Computed values

* RhTe6Cl3 in R-3c, rhombohedral, S_{Cl} defect, sublattice concentration 1/12: r2SCAN+D3(BJ) computed widest band gap in the vicinity of the Fermi level 1.228 eV, computed gap between the highest occupied and lowest unoccupied levels 0.000 eV
* Rb2AcLaS4 in P2/m, Sb substituting for S (next to 2 Ac, 1 La and 3 Rb), 1 in 16: CAM-B3LYP (remark: doubtful) computed widest band gap in the vicinity of the Fermi level 3.808 eV
* Bi2Ca2RbCs in P4mm, tetragonal, neutral Cs_{Rb} defect, 24 atoms/cell: DFT (PBEsol) computed widest band gap in the vicinity of the Fermi level 1.040 eV, computed gap between the highest occupied and lowest unoccupied levels 1.040 eV
* Zn3BeS2Se2 in Cmm2, orthorhombic, neutral Vac_{Be} defect, 32 atoms/cell: r2SCAN meta-GGA (remark: doubtful: the moment doesn't fit the electron count, so bands are partly filled on this k-mesh) computed widest band gap in the vicinity of the Fermi level 2.661 eV, computed gap between the highest occupied and lowest unoccupied levels 0.000 eV
* Bi2Ca15Sr3Te16 in P1, triclinic, two solute atoms far from each other: optB86b-vdW (remark: doubtful: the moment doesn't fit the electron count, so bands are partly filled on this k-mesh) computed widest band gap in the vicinity of the Fermi level 0.984 eV, computed gap between the highest occupied and lowest unoccupied levels 0.000 eV
* ZnHgCd2Te4 in Amm2, orthorhombic: r2SCAN+SOC computed widest band gap in the vicinity of the Fermi level 0.462 eV, computed gap between the highest occupied and lowest unoccupied levels 0.462 eV
* Sn5Ge3Si4 in P3m1: HSE06 hybrid DFT computed widest band gap in the vicinity of the Fermi level 0.237 eV, computed gap between the highest occupied and lowest unoccupied levels 0.237 eV
* alpha-BeO, Si_{Be} defect, sublattice concentration 1/24: DSH (remark: doubtful) computed widest band gap in the vicinity of the Fermi level 5.938 eV [experiment: undoped BeO (wurtzite, P63mc): band gap = 10.6 eV]
* GaScSr2O5 in Cm, monoclinic, Pb_{Ga} defect, sublattice concentration 1/4: HSE06 hybrid DFT computed widest band gap in the vicinity of the Fermi level 2.151 eV, computed gap between the highest occupied and lowest unoccupied levels 1.326 eV, M_tot per cell 1 μ_B, maximum atom-resolved spin moment 0.188 μ_B
* PtZrS3Te in P3m1, trigonal, neutral S_{Te} defect, 24 atoms/cell: HSE06 hybrid DFT computed widest band gap in the vicinity of the Fermi level 0.718 eV, computed gap between the highest occupied and lowest unoccupied levels 0.718 eV
* InScY6N8 in P2/m, monoclinic: HSE06 hybrid DFT computed widest band gap in the vicinity of the Fermi level 1.442 eV, computed gap between the highest occupied and lowest unoccupied levels 1.442 eV
* 4H-SnS2 in P63mc, Se substituting for Sn, 5.56% Se: rVV10 computed widest band gap in the vicinity of the Fermi level 0.954 eV, computed gap between the highest occupied and lowest unoccupied levels 0.954 eV [experiment: undoped SnS2 (4-layer polytype, P63mc): band gap = 2.22 eV (optical absorption)]
* CuH3NCl in I213, cubic: DSH computed widest band gap in the vicinity of the Fermi level 5.492 eV, computed gap between the highest occupied and lowest unoccupied levels 5.492 eV
* ordered Sn0.25Si0.25Ge0.5 in P1, triclinic, neutral Sn_{Si} defect (site 4 of 4), 32 atoms/cell: HSE03 computed widest band gap in the vicinity of the Fermi level 0.500 eV, computed gap between the highest occupied and lowest unoccupied levels 0.500 eV
* Zr2BiNaO6 in R3, rhombohedral, Pb_{Bi} defect, sublattice concentration 1/4: DFT-LDA computed widest band gap in the vicinity of the Fermi level 2.600 eV, computed gap between the highest occupied and lowest unoccupied levels 0.080 eV
* SrLu2O4 in Cmcm, Ca substituting for Sr, 1 in 4: mBEEF computed widest band gap in the vicinity of the Fermi level 3.754 eV, computed gap between the highest occupied and lowest unoccupied levels 3.754 eV
* ordered In0.4Al0.6P in Cm, monoclinic, Cd_{Al} defect (site 2 of 3), sublattice concentration 1/9: HSE06 hybrid DFT computed widest band gap in the vicinity of the Fermi level 2.224 eV, computed gap between the highest occupied and lowest unoccupied levels 0.000 eV
* monoclinic YKRb2F6: r2SCAN meta-GGA computed widest band gap in the vicinity of the Fermi level 7.344 eV, computed gap between the highest occupied and lowest unoccupied levels 7.344 eV
* chalcopyrite MgSiP2, S_{P} defect, sublattice concentration 1/20: r2SCAN meta-GGA computed widest band gap in the vicinity of the Fermi level 1.616 eV, computed gap between the highest occupied and lowest unoccupied levels 0.000 eV [experiment: undoped MgSiP2 (chalcopyrite, I-42d): band gap = 2.34 eV (UV-vis-NIR transmittance)]
* Ag5AuTe8 in I-4, tetragonal, neutral C_{i} defect, 28 atoms/cell: DFT (PBEsol) computed widest band gap in the vicinity of the Fermi level 0.267 eV, computed gap between the highest occupied and lowest unoccupied levels 0.267 eV
* CdAgLaP2 in P3m1, trigonal: SCAN+rVV10 computed widest band gap in the vicinity of the Fermi level 0.945 eV, computed gap between the highest occupied and lowest unoccupied levels 0.945 eV
* MgO2 in Pa-3, Mn substituting for Mg, 1 in 16: r2SCAN meta-GGA computed widest band gap in the vicinity of the Fermi level 2.421 eV, computed gap between the highest occupied and lowest unoccupied levels 2.421 eV [experiment: MgO2 (Pa-3): optical gap = 4.41 eV (nanostructure, UV-Vis absorption)]
* SiGe in R3m: HSE06 hybrid DFT computed widest band gap in the vicinity of the Fermi level 0.983 eV, computed gap between the highest occupied and lowest unoccupied levels 0.983 eV [experiment: Si0.5Ge0.5 (alloy, amorphous): optical gap = 1.43 eV (film, hydrogenated a-Si,Ge:H, about 50 at.% Ge, magnetron sputtered, Tauc plot)]
* chalcopyrite AgAlSe2 in I-42d: HSE06 hybrid DFT computed widest band gap in the vicinity of the Fermi level 2.326 eV, computed gap between the highest occupied and lowest unoccupied levels 2.326 eV [experiment: band gap = 2.55 eV]